Compound  Symmetry  System  Functional  Remark  Result  measured
NbSn2S3Se3  R3  -  HSE06  -  computed band gap Eg 0.00 eV  -
B7NP6  I-4m2  -  LDA  -  computed band gap Eg 0.57 eV  -
CuCd2AlTe4  I-42m  -  GAM  -  V/N 34.0 A^3/atom  -
C4H3F2N  Pbca  -  vdW-DF3-opt1  -  V/N 9.7 A^3/atom  volume = 10.40 Å³/atom (120 K, diffraction)
MnFe5CoGe  P2/m  biaxial ε∥ = +2%, (100) plane  HSE06  -  computed band gap Eg 0.00 eV  -
SrMg2Au2Pb2  R-3m  -  r2SCAN  -  D_calc 9.041 g/cm^3; average nearest-neighbor distance ⟨dNN⟩ 2.922 Å; lattice parameter a 4.712 Å; unit-cell edge length c 27.07 Å; average distance from the Pb site to its 10 nearest neighbors 3.174 Å  -
NiFe3O6  Cmmm  uniaxial strain ∥ [001]: -4.5%  HSE06  -  average DOS within approximately ±0.2 eV of the Fermi level 0.100 states/eV per atom; near-EF spin polarization -66.63 %; highest spin magnetic moment among all atomic sites 4.081 μB; strain energy 20.97 meV/atom; uniaxial stress (tension positive) -14.55 GPa  -
GeH4  P212121  -  rev-vdW-DF2  -  V/N 13.5 A^3/atom  -
Kr  P63/mmc  -  HSE06+D3  -  computed band gap Eg 8.65 eV  Kr (solid): band gap = 11.6 eV (between occupied and unoccupied single-particle bands)
MoAgCl6  R-3  +2% uniaxial strain along [1-100]  r2SCAN  -  unit-cell edge length c 17.09 Å; D_calc 3.595 g/cm^3; average nearest-neighbor distance ⟨dNN⟩ 2.381 Å; minimum first-shell distance around Cl 2.329 Å; longest Cl bond length in the first coordination shell 2.353 Å; average lateral strain -0.470 %  -
SrV10O15  Cmce  uniaxial strain ∥ [010]: +1%  r2SCAN  -  V/N 10.4 A^3/atom  unstrained SrV10O15 (Cmce): volume = 10.29 Å³/atom (diffraction)
Rb2AgP  Cmcm  -  r2SCAN  -  B0 22 GPa  -
In8N2AsP3Sb2  C2  -  PBEsol  -  reflectance R at λ = 589 nm 36.43 %; refractive index at 589 nm 3.465; imaginary part of the refractive index at 589 nm 1.367; refractive index at 193 nm 1.145; imaginary part of the refractive index at 193 nm 2.296  -
HgMg2S2Se  P3m1  -  MACE-MPA-0 (machine-learned potential)  -  V/N 25.8 A^3/atom  -
RbAgC2  P42/mmc  -  PET-MAD-S 1.6 (machine-learned potential)  -  E_f 0.29 eV per atom  -
Cs2NpCl6  Fm-3m  -  r2SCAN  -  highest spin magnetic moment among all atomic sites 2.860 μB  -
Rb2Si2Se5  C2/c  biaxial ε∥ = -3.6%, (001) plane  BEEF-vdW  -  computed band gap Eg 2.53 eV  -
84R-SiC  R3m  -  PBEsol+D3(BJ)  -  computed band gap Eg 1.85 eV  SiC (α (wurtzite), P63mc): band gap = 3.3 eV (indirect)
Cu3BrI2  Imm2  -  TASK  -  average electron effective mass 0.23 mₑ  -
Ag2SnSbSe4  P2/m  -3.6% biaxial strain in (001), no Poisson relaxation  r2SCAN  -  average nearest-neighbor distance ⟨dNN⟩ 2.773 Å; minimum first-shell distance around Se 2.754 Å; longest Se bond length in the first coordination shell 2.839 Å  -
Mn2FeGaN  P4/mmm  -  r2SCAN  -  reflectance R at λ = 589 nm 43.37 %; refractive index at 589 nm 3.128; imaginary part of the refractive index at 589 nm 2.248; refractive index at 193 nm 1.282; imaginary part of the refractive index at 193 nm 2.223  -
In3GaAl2As6  C222  -  PBEsol  -  average electron effective mass 0.03 mₑ  -
MnCdNi2  I4/mmm  lattice parameters set to MnCdAl2 values  HSE06  -  magnetization M 0.00 Bohr magnetons per atom  -
PtTaCl6  C2/m  -  rev-vdW-DF2  -  average DOS within approximately ±0.2 eV of the Fermi level 0.406 states/eV per atom  -
Sc6ZnTe2  P-62m  -  r2SCAN  -  lattice parameter a 7.775 Å; unit-cell edge length c 3.846 Å; D_calc 4.868 g/cm^3; average nearest-neighbor distance ⟨dNN⟩ 2.892 Å  -
SmSF  P4/nmm  under an applied pressure of 8 GPa  PBEsol  -  magnetization M 1.67 Bohr magnetons per atom  -
Zr2FeAs2  P63/mmc  -  SevenNet-l3i5 (machine-learned potential)  doubtful: it relaxed to a cell whose proportions differ from the given one's by over 8%  wavenumber of the lowest-lying optical phonon at the Brillouin zone centre (negative if imaginary) -61.45 cm^-1  -
TaVSi6C8  Pm  uniaxial strain ∥ [100]: -3%  PBEsol  -  reflectance R at λ = 589 nm 31.14 %; refractive index at 589 nm 3.387; imaginary part of the refractive index at 589 nm 0.653; refractive index at 193 nm 3.030; imaginary part of the refractive index at 193 nm 1.640  -
wurtzite ZnTe  P63mc  -  PBEsol  -  average electron effective mass 0.09 mₑ  ZnTe (F-43m): electron mass = 0.124 m_e
Pb3Ni2O5  Cmmm  -  PET-OMat-S (machine-learned potential)  -  wavenumber of the lowest-lying optical phonon at the Brillouin zone centre (negative if imaginary) -130.0 cm^-1  -
V3C  Cmcm  -  r2SCAN  -  E_f -0.43 eV per atom  -
Ba5Sb2OS  P4/mmm  -  MACE-MPA-0 (machine-learned potential)  -  elastic modulus C44 16.86 GPa; polycrystalline Poisson's ratio ν (Hill average) 0.255; longitudinal sound velocity vl (polycrystalline) 3.466 km s⁻¹; polycrystalline shear wave velocity 1.989 km s⁻¹; θD from the mean sound velocity 196.6 K  -